Computed values

tetragonal ordered Zn0.25Hg0.75Se0.25Te0.75 (P4/mmm, #123) by DFT (PBEsol) -> atomic volume 25 A^3/atom
Sr2ZrSnO6 (P4/mmm) by SevenNet-l3i5 (machine-learned potential) -> atomic volume 14 A^3/atom
tetragonal CaZnO2 (P-4m2, #115) by DFT (PBEsol) -> atomic volume 13 A^3/atom
Ge7Si5 (Cm), -1.2% biaxial strain in the (001) plane by DFT (PBEsol) -> atomic volume 21 A^3/atom
cubic KNbO3 (potassium niobium oxide) (Pm-3m, #221), biaxial ε∥ = +2.25%, (001) plane by DFT (PBE) -> atomic volume 14 A^3/atom; vs measured: unstrained KNbO3 (P4mm): volume 12.98 Å³/atom (diffraction)
BaSrZr2O6 (Amm2), +1% biaxial strain in the (001) plane by rigid-ion Morse (force field) (remark: doubtful) -> atomic volume 15 A^3/atom
HfMoN2 (P-3m1), -0.8% biaxial strain in the (10-10) plane by DFT (PBE) -> atomic volume 11 A^3/atom
trigonal LiSbSe2 (P3m1, #156) by MACE-MPA-0 (machine-learned potential) -> atomic volume 30 A^3/atom